Computed values

formula, symmetry, case, functional, result, lab value
PuSb, Fm-3m, -, BLYP, density of states within about 0.2 eV of the Fermi energy 2.973 states/eV per atom; average Fermi velocity 0.832 10⁵ m/s; spin polarisation near the Fermi level 98.00 %; largest atomic spin magnetic moment 5.022 μ_B, "ordered moment = 0.75 μB (single crystal, for Pu, neutron diffraction)"
γ-indium monoselenide, -, "2D sheet, 1 layer", SCAN+rVV10, valence band maximum below the vacuum level 6.17 eV, -
TaPt2Se3Te3, Cm, "(010) surface, 7.7 Å film", r²SCAN, EA 4.99 eV, -
orthorhombic Y6PdCu5 (010), Cmmm, 14.6 Å film, r²SCAN+SOC, calculated band gap E_g 0.00 eV, -